DFT results

SCAN predicts that Al4PAs2Sb (space group R3m, no. 160) has a formation energy of -0.49 eV/atom.
PBEsol predicts that the strontium cadmium oxide Sr5CdO6 (space group C2/m, no. 12) has a calculated minimum direct band gap of 2.680 eV.
HSE06 predicts that the Zr-Pd-Au compound ZrPd2Au (space group I4/mmm, no. 139) (P = 5 GPa) has a calculated E_g of 0.00 eV.
PBE0 predicts that Al4SiC4 (space group P63mc, no. 186) has a calculated minimum direct band gap of 3.396 eV. In the lab, Al4SiC4 (P63mc) shows a smallest direct gap of 3.2 eV (hexagonal wurtzite-type Al4SiC4, phase modulated spectroscopic ellipsometry).
PBEsol predicts that Zn3SeS2 (space group Cc, no. 9) has a relative permittivity ε_r (electronic contribution, averaged over directions) of 6.524 and a long-wavelength refractive index n_∞ averaged over polarisation directions of 2.554.
HSE06 predicts that the Pd-Ag-Sn compound PdAgSn4 (space group P4/mmm, no. 123) has a calculated E_g of 0.00 eV.
r2SCAN gives Ca2WSeO8 (space group I-4) an electron effective mass of 1.15 mₑ.
r2SCAN predicts that the lithium tantalum oxide LiTa3O8 (space group Cm, no. 8) (remark: doubtful) has a harmonic mean of the directional hole effective masses of 3.937 mₑ.
AM05+U predicts that SrHfP2O8 (space group P-3m1, no. 164) has a harmonic mean of the directional hole effective masses of 2.131 mₑ.
r2SCAN gives the rubidium potassium iodide RbK2I3 (space group P-3m1, no. 164) a mean atomic volume of 46.6 Å^3/atom.
AM05 gives the Pd-Ni-In compound PdNiIn2 (space group Fm-3m, no. 225) an electronic density of states near the Fermi level (within about 0.2 eV) of 0.402 states/eV per atom and a mean Fermi speed of 8.636 10⁵ m/s.
PBEsol+SOC gives the Ag-Cu-Ru compound Ag2CuRu (space group P4mm, no. 99) an electronic density of states near the Fermi level (within about 0.2 eV) of 0.962 states/eV per atom and a mean Fermi speed of 3.337 10⁵ m/s.